DFT results

NbW, (100) surface slab, about 10 Å thick by LDA => work function 4.18 eV
B1 zirconium mononitride by LAK => density of states within about 0.4 eV of the Fermi level 0.320 states/eV per atom
(010)-oriented Nb2TaC3 surface (Immm), 8.9 Å film by rev-vdW-DF2 => work function 3.96 eV
hexagonal Ta5Si3 (P63/mcm), neutral Si-on-Ta antisite (8-fold site), 32-atom cell by PBE => mean outward shift of the defect site's first shell of neighbours -0.025 Å, largest shift of a host atom 0.139 Å
WNbSe4 (P-6m2), neutral V_Se defect (next to 3 W), 24-atom cell by rev-vdW-DF2 => mean outward shift of the defect site's first shell of neighbours -0.066 Å, largest shift of a host atom 0.082 Å
Sr2Br2ClI (P3m1) by r²SCAN => formation energy -2.28 eV per atom
FeCeSi, (100) surface slab, about 8 Å thick (on the ordered crystal's own axes), with Al for the outermost Si by PBE => density of states within about 0.2 eV of the Fermi level 1.310 states/eV per atom
In3As2P (Cmc21) by PBE0 => calculated band gap 1.54 eV [experiment: In3As2P (alloy, F-43m): band gap = 0.7 eV (0 K, transmission edge and photoluminescence)]
MoSSe (P-3m1), two-dimensional crystal, 1 layer by HSE06@PBE (remark: doubtful) => electron affinity 3.91 eV
rock-salt SrS (Fm-3m), (110) surface, 10.7 Å film by PBE => mean distance to the nearest neighbour 2.945 Å, distance between the film's outermost nuclei 8.498 Å, shortest distance between two atoms 2.900 Å
(010)-oriented NiCo5Ru surface (Cm), 5.1 Å film by PBE => work function 4.45 eV
MoWSSe3 (P3m1), neutral W vacancy, 24-atom cell, from the pure elements by SevenNet-l3i5+D3(BJ) (machine-learned potential) => formation energy 3.01 eV
(10-10)-oriented WZ indium(III) phosphide surface, 3.6 Å film by HSE06@PBE => calculated smallest direct gap 2.530 eV [experiment: InP (P63mc): band gap = 1.42 eV (nanostructure, 300 K, photoluminescence)]
ZrO2 (P42/nmc) by HSE06@PBE => calculated band gap 6.11 eV [experiment: band gap = 5.8 eV (tetragonal)]
SrLi4S2Br2 (P4/mmm), Hg_Li defect, 1 in 16 by PBE (remark: doubtful) => net spin moment of the cell 0.334 μB, largest spin moment on one atom 0.072 μB
PtAsBr (P3m1), sheet, 4 layers by PBE+D3(BJ) => cleavage energy 0.51 J/m²
YCaPS (Pmmm), neutral V_Y defect, under -1.6% of biaxial strain in the (100) plane (on the ordered crystal's own axes), 32-atom cell by PBE => density of states within about 0.4 eV of the Fermi level 0.226 states/eV per atom
6R-calcium disilicide (R-3m), Al_Si defect (site 1 of 2), 1 in 16 by r²SCAN => density of states within about 0.4 eV of the Fermi level 0.146 states/eV per atom
La2PI2 (P-3m1), two-dimensional crystal, 1 layer by PBE+D3 => calculated band gap 0.00 eV
Al2Cu2AgNi (P4mm), Li_Ni defect, 1 in 4 by PBE => density of states within about 0.4 eV of the Fermi level 0.286 states/eV per atom
(110)-oriented Ti4CN3 surface (P4/mmm), 10.7 Å film by LDA (remark: doubtful: it includes the strain energy of another functional's geometry) => surface energy 1.93 J/m²
NbWSi4 (P21/m), (010) surface, 9.1 Å film by LDA (VWN) => density of states within about 0.2 eV of the Fermi level 0.568 states/eV per atom
(010)-oriented ordered Ga0.5Al0.5P surface (Pmc2_1), 20.0 Å film by PBEsol => surface energy 0.90 J/m²
(001)-oriented NaCl-type yttrium arsenide surface, 11.5 Å film by WC (remark: doubtful: it includes the strain energy of another functional's geometry) => surface energy 0.80 J/m²
Rb2LiAu3 (P-3m1) by PET-MAD-S 1.6 (machine-learned potential) (remark: doubtful: the cell and its end members may not have kept one structure) => energy of mixing from RbAu and LiAu in the Pm-3m structure 43.92 meV/atom
(010)-oriented Mo2Nb surface (Fmmm), 4.5 Å film by PBE => work function 4.13 eV
(100)-oriented CuCoO4 surface (Cmmm), 9.1 Å film by MACE-MPA-0 (machine-learned potential) => surface energy 0.65 J/m²
(100)-oriented Si2CGe surface (Pmn2_1), 12.4 Å film by vdW-DF-C09 (remark: doubtful: it includes the strain energy of another functional's geometry) => surface energy 1.59 J/m²
TiNb2MoN4 (P-6m2), Bi substituting for Mo, 1 in 4 by r2SCAN+rVV10 => density of states within about 0.4 eV of the Fermi level 0.508 states/eV per atom
gallium(III) arsenide (GaAs), Sn_Ga defect, 1 in 16 by PBE => lattice constant a 5.795 Å, mean distance from the doped site to its 4 nearest neighbours 2.671 Å, change in volume per atom 2.680 %
ZnPt3SO5 (Pm) by PBE => mean electron effective mass 0.60 electron masses
(11-20)-oriented CdMgSSe surface (P3m1), 8.3 Å film by MACE-MPA-0 (machine-learned potential) => surface energy 0.32 J/m²